Calculated properties

PBE+D3(BJ) gives a nanosheet of Se$_2$SnZn (#160) (2-layer) a mean distance to the nearest neighbour of 2.565 Å, a height between the outermost atoms of 12.78 Å and a mean spacing of the layers of 7.886 Å.

rSCAN predicts that an orthorhombic CaCl$_2$(001) slab (#58) (6.2 Å thick film) has an ionization potential of 6.88 eV.

HSE06@PBE predicts that a nanosheet of InTe (#194) (3-layer) has an electron affinity of 4.01 eV.

DFT (LDA) gives B$_2$InMnV (#12) a net magnetic moment of 0.00 μB per atom.

PET-OMAD-S (machine-learned potential) predicts that a γ-CuTi(100) slab (7.7 Å thick film) has a surface energy of 2.28 J/m².

DFT-PBEsol predicts that a HfN$_2$Zr(001) slab (#141) (9.1 Å thick film) has a work function of 2.19 eV.

r2SCAN+D3(BJ) predicts that NbS$_5$Se$_3$TaW$_2$ (#6) has a mean distance from Se to its 3 nearest neighbours of 2.560 Å and a mean distance from S to its 3 nearest neighbours of 2.437 Å.

DFT-r2SCAN gives an Al$_5$Cu$_3$Ru$_2$(110) slab (#12) (11.9 Å thick film) a density of states within about 0.2 eV of the Fermi level of 0.364 states/eV per atom.

In the lab, O3SrTi (perovskite, I4/mcm) shows a band gap of 3.25 eV (single crystal, 8 K, time-gated photoluminescence). PBE+U gives a tetragonal O$_3$SrTi(100) slab (#140) (11.1 Å thick film) a calculated band gap of 2.83 eV.

B3LYP predicts that B$_4$PSb$_3$ (#215) has a calculated band gap of 2.06 eV.

DFT-HSE06 predicts that the (11-20) surface of HgZnSeTe (P3m1) (4.3 Å film) has an ionization potential of 6.11 eV.

DFT-PBE predicts that the (100) surface of CoPtGeSi (Pmn21) (5.2 Å film) (remark: doubtful: it includes the strain energy of another functional's geometry) has a surface energy of 1.63 J/m².

Experimentally, the (001) surface of MgO (Fm-3m) has a surface energy of 1.2 J/m² ((001) face, extrapolated to 0 K, cleavage or contact angle). DFT-PBE gives a (001) slab of periclase (MgO) (8.3 Å thick film) (remark: doubtful: it includes the strain energy of another functional's geometry) a surface energy of 0.76 J/m².

DFT-r2SCAN predicts that AlIn$_3$N$_4$ (#215) has a transverse speed of sound in a polycrystal of 3.305 km/s and an elastic Debye temperature of 455.2 K.

DFT-PBE gives V$_{Al}^{0}$ in fluorite-type Al$_2$Pt (48-atom supercell) a density of states within about 0.4 eV of the Fermi level of 0.385 states/eV per atom.

When O4TiZr (alloy, Pbcn) is measured, the band gap is 3.65 eV (diffuse reflectance at room temperature). LAK gives O$_4$TiZr (#7) a calculated band gap of 3.48 eV.

SevenNet-0 (machine-learned potential) predicts that Ba2SrTi3O9 (P-3m1) has a bulk modulus of 162 GPa.

DFT-HSE06 predicts that Ga$_6$In$_2$S$_3$Se$_5$ (#156) has a calculated widest gap near the Fermi level of 1.466 eV and a calculated gap between filled and empty levels of 1.466 eV.

DFT-PBEsol gives Sn$_{Cd}^{0}$ in CdSn$_2$Te$_3$ (#164) (24-atom supercell) (remark: doubtful) a density of states within about 0.4 eV of the Fermi level of 0.179 states/eV per atom.

DFT-PBEsol predicts that a S$_3$SeTeZn$_5$(100) slab (#44) (5.9 Å thick film) has a surface energy of 0.46 J/m².

DFT (LDA) predicts that GeS$_2$Sn (#26) (remark: doubtful: it includes the strain energy of another functional's geometry) has a formation energy of -0.45 eV per atom.

DFT (LDA) gives the (001) surface of PbBi (Fm-3m) (6.4 Å film) (remark: doubtful: it includes the strain energy of another functional's geometry) a surface energy of 0.28 J/m².

DFT-PBEsol gives CoMoSi (#216) (remark: without LO-TO splitting) a highest zone-center phonon frequency of 334 cm⁻¹.

vdW-DF gives an As$_4$Ga$_2$In$_3$P(11-20) slab (#160) (4.2 Å thick film) an ionization potential of 5.24 eV.

DFT-PBEsol predicts that V$_{Zn}^{0}$ in SSeZn$_2$ (#115) (32-atom supercell, referenced to the pure elements) has a formation energy of 3.49 eV.

r2SCAN+D3(BJ)-ATM gives B$_3$CDyLaRu$_6$ (#187) a volume of 13.0 Å³ per atom.

DFT-PBE predicts that a neutral Ge vacancy (next to 3 Ge and 1 Sn) in SnGe3 (P63mc) (32-atom cell, Sn-rich) (remark: doubtful: it includes the strain energy of another functional's geometry) has a formation energy of 1.09 eV.

DFT-PBE predicts that H$_{i}^{0}$ in Ti (#225) (27-atom supercell) has a density of states within about 0.4 eV of the Fermi level of 1.564 states/eV per atom.

WC predicts that Si$_{Ga}$ (site 4 of 4) in Al$_4$As$_5$Ga$_4$P$_3$ (#6) (on 1 of 8 sublattice sites) (remark: doubtful: it includes the strain energy of another functional's geometry) has a substitution energy of 1.19 eV.

DFT-HSE06 gives Sn$_{Se}^{0}$ in a sheet of Se$_2$Sn (with +1.5% equibiaxial in-plane strain applied to a 36-atom cell) (remark: doubtful) a calculated widest gap near the Fermi level of 0.751 eV.

PBEsol+D3(BJ) predicts that C$_{N}$ (site 6 of 8) in GeN$_8$Si$_3$Zn$_4$ (#1) (on 1 of 16 sublattice sites) (remark: doubtful: it includes the strain energy of another functional's geometry) has a substitution energy of 4.52 eV.

vdW-DF-cx predicts that a (10-11) film of CaZn2Sb2 (about 14 Å thick, with Sn for the outermost Zn) has an ionization potential of 3.61 eV.